Compound	Symmetry	Method	Formation energy per atom [eV per atom]	observed
beta-GaN	-	vdW-DF-cx	-0.59	GaN (P63mc): formation enthalpy = -160 kJ/mol
LuCo3	R-3m	LAK	-0.10	-
cubic RbBH4	F-43m	r²SCAN0	-0.46	RbBH4 (Fm-3m): formation enthalpy = -59 kcal/mol, or -0.426 eV/atom
diaspore (AlO(OH))	Pnma	SCAN	-2.54	formation enthalpy = -1000 kJ/mol (evaluated fit to measured solubilities and phase equilibria)